First-principles data

| Compound | Space group | expt. | Functional | Mean atomic volume [A^3/atom] |
|---|---|---|---|---|
| monoclinic Tl4SnSe2S2 | No. 9 | - | r²SCAN+rVV10 | 29.6 |
| tetragonal Li2WS4 | No. 112 | - | r²SCAN | 30.6 |
| tetragonal KEuSi2O6 | No. 123 | - | r²SCAN | 9.5 |
| tetragonal NbFe4Al8 | No. 139 | - | r²SCAN | 13.8 |
| tetragonal ScVAs | No. 139 | - | r²SCAN | 16.5 |
| orthorhombic ZnMnCl4 | No. 43 | - | r²SCAN+U | 21.7 |
| tetragonal CsICl | No. 139 | - | r²SCAN+rVV10 | 53.8 |
| orthorhombic TiMoOBr7 | No. 42 | - | PBE | 50.5 |
| tetragonal ScAg4 | No. 87 | volume = 17.58 Å³/atom (diffraction) | PBE | 18.3 |
| Gd2MgGeO6 | P21/c | - | r²SCAN | 11.2 |
| cubic KHgBr3 | No. 198 | - | r²SCAN | 41.4 |
| tetragonal Co2Pd5Sn | No. 123 | - | PBE | 15.0 |
| orthorhombic LuZrHgGa2 | No. 65 | - | PBE | 20.4 |
| rhombohedral Ta7Ni6 | No. 166 | - | r²SCAN | 14.2 |
| tetragonal MnSbO4 | No. 109 | - | r²SCAN+rVV10 | 10.9 |
| monoclinic ZnC2O4·2H2O | No. 15 | volume = 9.58 Å³/atom (293 K, diffraction) | r²SCAN+rVV10 | 8.9 |
| orthorhombic CsPb2InSe4 | No. 63 | - | r²SCAN+rVV10 | 32.4 |
| orthorhombic Rb2HgCl4 | No. 40 | - | r²SCAN+rVV10 | 31.8 |
| hexagonal VO (vanadium monoxide) | No. 194 | VO (Fm-3m): volume = 8.74 Å³/atom (diffraction) | r²SCAN+U | 10.1 |
| monoclinic Tl2CoBr4 | No. 11 | - | r²SCAN+U+rVV10 | 31.8 |
| monoclinic Cs3CuRhO5 | No. 12 | - | r²SCAN | 24.5 |
| tetragonal KCuZnS2 | No. 119 | - | r²SCAN+rVV10 | 19.5 |
| β-tin selenide | - | SnSe (Fm-3m): volume = 27.27 Å³/atom (diffraction) | r²SCAN | 27.4 |
| MgGaSiN3 | Cc | - | HSE06 | 10.8 |
| Ti2Al3B4 | P3m1 | - | r²SCAN | 11.3 |
| tetragonal NiPtHg4 | No. 123 | - | r²SCAN | 21.0 |
| Dy3Cu3Sb4 | I-43d | - | PBE | 22.0 |
| monoclinic BaBiO(BO3) | No. 12 | - | r²SCAN | 15.6 |
| monoclinic MgMnO2 | No. 15 | - | r²SCAN+U | 10.2 |
| monoclinic FrCuF3 | No. 15 | - | r²SCAN | 19.0 |
| trigonal CsRu(PO4)2 | No. 165 | - | r²SCAN | 15.5 |
| hexagonal Zr2V3Sb | No. 194 | - | PBE | 18.0 |